- beta-MoSi2 [P6222], Ta substituting for Mo, 1 in 9: PET-MAD-S 1.6 (machine-learned potential) ΔE_sub 0.3 eV
- SnGeSe₂ [Pmc2₁], nanosheet, 1 layer: rev-vdW-DF2 cleavage energy Ecl 0.5 J/m^2
- Sn₂GeSi(010) surface [Cm], 11.0 Å film: PBEsol (remark: doubtful) mean density of states in a window of roughly ±0.2 eV centred on EF 0.354 states/eV per atom
- In₂SeS [R3m], nanosheet, 3 layers: PBE+D3 (remark: doubtful) electron affinity χ 5.1 eV
- tetragonal hafnium oxide(100) surface, 8.9 Å film: HSE06@PBE ionization energy 6.2 eV
- TiTa₃Al₂C₂ [P3m1], neutral Ta vacancy (VTa) (site 2 of 3), 32-atom cell: LDA mean density of states in a window of roughly ±0.4 eV centred on EF 0.360 states/eV per atom
- Ge₃Si₃N₈ [Imm2], neutral native N interstitial (Nᵢ), 28-atom cell, from the pure elements: PBEsol formation energy 5.3 eV
- In₃GaP₄ [R3m]: r²SCAN cell parameter a 4.095 angstrom, c lattice constant 40.22 angstrom
- CaCd₃(111) surface [Pm-3m], 7.9 Å film: PBEsol mean nearest-neighbor separation 3.106 angstrom, extent of the slab's atomic coordinates along the surface normal 5.506 angstrom, minimum nearest-neighbour distance 3.066 angstrom
- hexagonal sodium antimonide(0001) surface, 14.2 Å film: PBEsol ionization energy 2.8 eV [experimental value: Na3Sb (P63/mmc): ionisation energy 3.1 eV (film, effective photoemission threshold of photocathode)]
- Ag₂GeS₃(100) surface [Cmc2₁], 17.5 Å film: PBEsol mean nearest-neighbor separation 2.295 angstrom, extent of the slab's atomic coordinates along the surface normal 15.49 angstrom, minimum nearest-neighbour distance 2.176 angstrom
- PZT 50/50 (Pb₂ZrTiO₆) [P4mm]: LDA calculated bandgap 1.5 eV
- Mg₄AlSb [R-3m], neutral native Mg interstitial (Mgᵢ), 24-atom cell, from the pure elements: PBE (remark: doubtful: it includes the strain energy of another functional's geometry) formation energy 0.6 eV
- cuprous oxide (Cu₂O) [Pn-3m], (111) surface, 9.8 Å film: HSE06 ionization energy 5.7 eV [experimental value: ionisation energy 5.54 eV (cuprite, simple cubic, (111) face, 300 K, photoemission with 6 eV laser light)]
- niobium iron antimonide half-Heusler, W incorporated on the Nb sublattice (WNb), 1 in 8: PBE cell parameter a 5.945 angstrom, average of the 4 shortest interatomic distances from the doping site 2.529 angstrom, lattice volume change on a per-atom basis -0.388 %
- Sb₄SeTe₅ [P2/m], nanosheet, 1 layer: RPBE+D3 ionization energy 4.6 eV